Simulation summary

* HfTaVC2 in R3m: LDA (remark: doubtful: it includes the strain energy of another functional's geometry) energy of formation -0.61 eV per atom
* HfNbO4 in P-4m2, +1.5% [100] uniaxial strain: BLYP volume 11.6 Å³ per atom
* ordered Ga0.25Al0.75As in Amm2, biaxially strained by +2.4% in the (100) plane, cell otherwise fixed: GFN1-xTB (tight binding) energy relative to the unstrained cell 11.19 meV/atom, mean in-plane stress, positive in tension 3.152 GPa
* YScV2O6 in P-3m1, alternating spin-up and spin-down (0001) planes: r²SCAN density of states within about 0.2 eV of the Fermi level 0.298 states/eV per atom, largest spin moment on one atom 1.862 μB
* Mg3O2Te in P-3m1: revTPSS density of states within about 0.2 eV of the Fermi level 0.186 states/eV per atom
* CoCu2 in C2/m: GGA-PBE energy of formation 0.15 eV per atom
* CoPtCu2 in Cmmm: GGA-PBE calculated band gap 0.00 eV
* ordered Sn0.125Si0.875C in Cm, (001) plane strained biaxially by -0.5%: GFN1-xTB (tight binding) calculated band gap 1.81 eV
* In2GaNAs2 in P3m1: GGA-PBE density 5.474 g/cm³, mean distance to the nearest neighbour 2.396 Å, lattice constant a 4.015 Å, lattice constant c 10.07 Å, mean distance from the N site to its 4 nearest neighbours 2.316 Å
* YAg2InH8 in I-4: PET-MAD-S 1.6 (machine-learned potential) elastic constant C11 64.11 GPa, elastic constant C12 49.75 GPa, elastic constant C13 42.26 GPa, elastic constant C33 83.96 GPa, elastic constant C44 -4.45 GPa
* ordered SnS1.25Se0.75 in Cm: GGA-PBEsol calculated smallest direct gap 0.559 eV [measured: SnS1.25Se0.75 (alloy, P-3m1): optical gap 1.71 eV (300 K, piezoreflectance)]
* ordered Sn0.75Si0.25C in P-43m: optB86b-vdW energy of formation 0.53 eV per atom
* ZrSiC2 in P3m1: LDA (remark: doubtful: it includes the strain energy of another functional's geometry) energy of formation 0.01 eV per atom
* ordered ZrS0.5Se1.5 in P3m1: GFN1-xTB (tight binding) (remark: doubtful: it relaxed to a cell whose proportions differ from the given one's by over 8%) bulk modulus 42 GPa
* RuCo6Ni in Pm, -2.25% uniaxial strain along [001]: GGA-PBEsol longest distance from Co to its first shell of neighbours 2.543 Å, mean transverse strain 0.492 %
* TiW6 in Fmmm: r²SCAN density of states within about 0.2 eV of the Fermi level 0.569 states/eV per atom
* NiCoPd in P3m1: SevenNet-0 (machine-learned potential) (remark: without LO-TO splitting) top optical phonon 271 cm⁻¹
* calcite-type strontium carbonate: GGA-PBEsol calculated smallest direct gap 4.828 eV
* CaCd2As2 in P-3m1: PET-OMAD-S (machine-learned potential) volume 23.5 Å³ per atom [measured: volume 23.99 Å³/atom (diffraction)]
* half-Heusler titanium cobalt antimonide, external pressure of 2 GPa: r²SCAN lattice constant a 5.828 Å, density 7.668 g/cm³, mean distance to the nearest neighbour 2.524 Å, shortest distance from Sb to its first shell of neighbours 2.524 Å, longest distance from Sb to its first shell of neighbours 2.524 Å, change in volume -1.249 % [measured: TiCoSb (C1b half-Heusler, F-43m) at ambient pressure: a = 5.883 Å (X-ray powder diffraction)]
* ordered Zr0.25Ti0.75O2 in C222, ε = +1.5% along [010], all other strain components zero: GGA-PBE mean electron mass 0.71 electron masses
* Ba3ZrHf2O9 in P4/mmm: GGA-PBE (remark: doubtful: it includes the strain energy of another functional's geometry) energy of formation -3.38 eV per atom
* ordered Zr0.25Ti0.75N in Pm-3m: LDA volume 9.9 Å³ per atom
* iron platinum (FePt) in R-3m: GGA-PBE net moment 1.62 μB per atom [measured: FePt (P4/mmm): saturation moment per atom 1.7 μB (magnetization)]